Calculations on CuInSSe in I2_12_12_1 (uniaxial strain ε = -1.5% along [001]) with HSE yield a volume of 23.1 Å³/atom.

Calculations on GeSi2 in Imma (external pressure of 6 GPa) with PET-OMat-S (machine-learned potential) yield a volume of 20.0 Å³/atom.

With GGA-PBEsol, we obtain for ordered BaPdSi0.5Ge2.5 in Amm2 a volume of 20.8 Å³/atom.

With GGA-PBEsol, we obtain for Ca3AgIn2 in P4/mmm a volume of 26.3 Å³/atom.

With GGA-PBEsol, we obtain for CaPtPb2O6 in Cmmm a volume of 14.1 Å³/atom.

Calculations on NbAu4 in I4/m with HSE yield a volume of 17.3 Å³/atom.

Calculations on wurtzite SiGe in P63mc (at 1 GPa) with AM05 yield a volume of 21.4 Å³/atom.

Calculations on Ga3BN2As2 in Cm with GGA-PBEsol yield a volume of 14.5 Å³/atom.

With SOGGA, we obtain for BeAg2SnTe2Se2 in C2 a volume of 26.1 Å³/atom.

With GGA-PBEsol, we obtain for TiMg2 in P6/mmm a volume of 19.7 Å³/atom.

With r²SCAN, we obtain for KC2N2I in C2/m a volume of 25.2 Å³/atom.

With GGA-PBEsol, we obtain for γ-FeSi2 (+1.2% equibiaxial strain in (001)) a volume of 12.8 Å³/atom. Experiment gives unstrained FeSi2 (P4/mmm) a volume of 12.88 Å³/atom (diffraction).

Calculations on Ba2SH2 in P-3m1 with r2SCAN+D3(BJ) yield a volume of 25.5 Å³/atom.

Calculations on RbZnInBr6 in P312 with HSE yield a volume of 35.7 Å³/atom.

Calculations on Sr2GeO4 in P2_1/m with vdW-DF3-opt2 yield a volume of 15.6 Å³/atom.

With SevenNet-0 (machine-learned potential), we obtain for Pt2AgB in P-3m1 a volume of 15.1 Å³/atom.

With GGA-PBEsol, we obtain for ordered Ga0.5In0.5S in R-3m a volume of 20.2 Å³/atom.

With r²SCAN, we obtain for Ni2AgIn3 in Cmmm a volume of 18.7 Å³/atom.

With HSE03, we obtain for InAuAs2 in P2/m a volume of 22.6 Å³/atom.

Calculations on ordered Sn0.5Ge0.5Se2 in C2/m (+1.5% equibiaxial strain in (100)) with DFT-LDA yield a volume of 23.0 Å³/atom.

Calculations on orthorhombic SiS2 in Ibam (uniaxial strain ε = -1.5% along [100]) with DFT-LDA (remark: doubtful: it relaxed to a cell whose proportions differ from the given one's by over 8%) yield a volume of 22.5 Å³/atom. In the lab, unstrained SiS2 (Ibam) shows a volume of 24.96 Å³/atom (diffraction).

Calculations on Ca2CdZnSe4 in Amm2 with GGA-PBEsol yield a volume of 29.5 Å³/atom.

Calculations on CdZn4S2Se3 in R3m with MACE-MPA-0+D3(BJ) (machine-learned potential) yield a volume of 22.6 Å³/atom.

With r2SCAN+D3(BJ), we obtain for XeCl2 in I4/mmm a volume of 43.4 Å³/atom.

With DFT-LDA, we obtain for Lu2Hf2O5Se2 in I4/mmm a volume of 16.0 Å³/atom.

Calculations on ordered In0.5Al0.5P0.5Sb0.5 in R3m (uniaxial strain ε = +2.4% along [1-100]) with HSE yield a volume of 27.7 Å³/atom.

With HISS, we obtain for Pt3Cu2 in R-3m (external pressure of 8 GPa) a volume of 13.5 Å³/atom.

With BEEF-vdW, we obtain for CaAu2AgZn2 in P-3m1 (-2% equibiaxial strain in (0001)) a volume of 20.1 Å³/atom.

With rigid-ion Morse (force field), we obtain for ordered Ge0.5Si0.5O2 in Cmmm (-1% equibiaxial strain in (001)) a volume of 8.8 Å³/atom.

Calculations on BaLaNiO4 in I4mm with HSE yield a volume of 13.6 Å³/atom.

Calculations on Ag2RhO2F in P-3m1 with r²SCAN yield a volume of 12.6 Å³/atom.

Calculations on ordered Mg0.5Cd0.5SnPAs in P1 (uniaxial strain ε = +1.5% along [100]) with r²SCAN yield a volume of 26.7 Å³/atom.